Compound & Symmetry & Case & Method & Remark & Result & experiment \\
\hline
Mn$_{3}$WP$_{2}$As$_{2}$ & #6 & +1.2% isotropic strain within the (001) plane & DFT (PBEsol) & - & lattice constant a 5.579 Å; lattice constant b 3.275 Å; lattice constant c 5.949 Å; density 8.562 g/cm³; mean distance to the nearest neighbour 2.345 Å; shortest distance from As to its first shell of neighbours 2.332 Å & - \\
YGaAl$_{2}$O$_{6}$ & #6 & - & DFT (PBEsol) & - & volume 11 Å³/atom & - \\
CuBiBr$_{2}$I$_{2}$ & #10 & at 6 gigapascals & PBE+D3(BJ) & - & calculated smallest direct gap 0.579 eV & - \\
SiSeI$_{2}$ & #12 & - & DFT (r2SCAN) & - & density of states within about 0.2 eV of the Fermi level 0.400 states/eV per atom & - \\
orthorhombic iron disulphide & - & -2% isotropic strain within the (001) plane & DFT (r2SCAN) & - & lowest optical phonon at the zone centre (negative if imaginary) 216.8 cm⁻¹ & - \\
SnGeSi$_{2}$O$_{8}$ & #6 & at 5 gigapascals & DFT (PBE) & - & lattice constant a 4.368 Å; lattice constant b 2.875 Å; lattice constant c 8.918 Å; density 5.567 g/cm³; mean distance to the nearest neighbour 1.837 Å; shortest distance from Ge to its first shell of neighbours 1.874 Å & - \\
FeCo$_{4}$Ni & #156 & -0.5% isotropic strain within the (0001) plane & SevenNet-0 (machine-learned potential) & - & volume 11 Å³/atom & - \\
ZrWMo & #74 & +1% isotropic strain within the (001) plane & EAM (force field) & - & energy relative to the unstrained cell 3.963 meV/atom; mean in-plane stress, positive in tension 3.412 GPa & - \\
wurtzite AlP & P63mc & - & LAK & - & calculated band gap 2.7 eV & AlP (F-43m): band gap = 2.45 eV (300 K, indirect absorption edge) \\
HfMo$_{2}$TiO$_{8}$ & #10 & +1.5% axial strain along [001] at fixed cross-section & hybrid DFT (HSE06) & - & largest spin moment on one atom 1.086 μB & - \\
Ag$_{3}$Cu$_{3}$Sn$_{2}$ & #25 & -0.75% isotropic strain within the (100) plane & DFT (r2SCAN) & doubtful & energy relative to the unstrained cell 0.611 meV/atom & - \\
ordered Mg$_{0.5}$Zn$_{0.5}$O & #156 & -1% isotropic strain within the (0001) plane & PW91 & - & electron effective mass 0.26 m_e & - \\
Mn$_{3}$Co$_{3}$In$_{2}$N$_{2}$ & #47 & - & MACE-MPA-0 (machine-learned potential) & - & lowest optical phonon at the zone centre (negative if imaginary) 88.53 cm⁻¹ & - \\
ZrSnS$_{2}$Se$_{2}$ & - & free-standing 2D crystal & hybrid DFT (HSE06) & doubtful: so small a gap may close between the k-points & calculated band gap 0.1 eV & - \\
cubic LaCoO3 & Pm-3m & - & rSCAN & - & density of states within about 0.2 eV of the Fermi level 0.833 states/eV per atom; spin polarisation near the Fermi level -80.80 % & - \\
HInO$_{2}$ & #58 & lattice parameters set to HGaO$_{2}$ values & DFT (r2SCAN) & - & static dielectric constant 12 & - \\
InScAl2N4 & P3m1 & +2% biaxial strain in the (10-10) plane, other dimensions held & DFT (PBE) & - & mean distance to the nearest neighbour 1.996 Å; shortest distance from Sc to its first shell of neighbours 2.073 Å; longest distance from Sc to its first shell of neighbours 2.183 Å & - \\
CrZrHfN$_{3}$ & #156 & - & DFT (PBEsol) & - & density 9.587 g/cm³; mean distance to the nearest neighbour 2.159 Å; lattice constant a 3.147 Å; lattice constant c 7.347 Å; mean distance from the Zr site to its 6 nearest neighbours 2.264 Å & - \\
TiTaSiGe & Pmm2 & +2% uniaxial strain along [010] & PET-OMat-S (machine-learned potential) & - & energy relative to the unstrained cell 0.884 meV/atom; uniaxial stress, positive in tension 0.797 GPa & - \\
In$_{2}$GeSiO$_{7}$ & #8 & (001)-plane biaxial strain: -3%, cell clamped out of plane & MACE-MPA-0 (machine-learned potential) & - & energy relative to the unstrained cell 20.39 meV/atom; mean in-plane stress, positive in tension -8.616 GPa & - \\
TiWO5 & Pmc21 & - & DFT (PBE) & doubtful & hole mass (harmonic mean over directions) 3.903 m_e & - \\
Mg3Sb2 & P-3m1 & -0.75% biaxial strain in the (0001) plane & GW (G0W0@PBEsol) & - & calculated smallest direct gap 1.776 eV & - \\
Ge$_{2}$V$_{2}$Te$_{5}$ & #164 & - & rev-vdW-DF2 & - & magnetic moment 0.5 μB/atom & - \\
Ge$_{5}$C$_{3}$ & #8 & (001)-plane biaxial strain: +3%, cell clamped out of plane & GFN1-xTB (tight binding) & - & density of states within about 0.2 eV of the Fermi level 0.166 states/eV per atom; energy relative to the unstrained cell 15.56 meV/atom; mean in-plane stress, positive in tension 4.603 GPa & - \\